Computed values

r2SCAN predicts that hexagonal HfRe2 (No. 194) has a density of states within about 0.4 eV of the Fermi level of 0.782 states/eV per atom.
PBE gives rhombohedral MnCoC2O6 (No. 148) a density of 3.880 g/cm³, a mean distance to the nearest neighbour of 1.472 Å, a lattice constant a of 4.745 Å, a lattice constant c of 15.40 Å and a mean distance from the Co site to its 6 nearest neighbours of 2.129 Å.
PBE+D3(BJ) predicts that monoclinic niobium pentoxide (No. 11) has a volume of 13 Å³ per atom. As measured, Nb2O5 (C2/c) has a volume of 11.91 Å³/atom (diffraction).
PBEsol gives orthorhombic Ti2V2Si3Ge (No. 25) (+1.5% [001] uniaxial strain) a longest distance from Ti to its first shell of neighbours of 2.936 Å and a mean transverse strain of -0.599 %.
r2SCAN predicts that B11 TiCu has a density of states within about 0.2 eV of the Fermi level of 0.559 states/eV per atom and a mean Fermi velocity of 3.933 10⁵ m/s.
LDA predicts that trigonal Al2B2N3P (No. 156) has a density of states within about 0.2 eV of the Fermi level of 0.220 states/eV per atom.
PET-MAD-S 1.6 (machine-learned potential) gives B-tantalum pentoxide ((010) plane strained biaxially by +0.75%) an energy relative to the unstrained cell of 1.087 meV/atom and a mean in-plane stress, positive in tension of 1.914 GPa.
PBE gives tetragonal ScHfCo2 (No. 123) (P4/mmm ordered phase, 33% dissimilar pairs) a density of 9.050 g/cm³ and a mean distance to the nearest neighbour of 2.711 Å.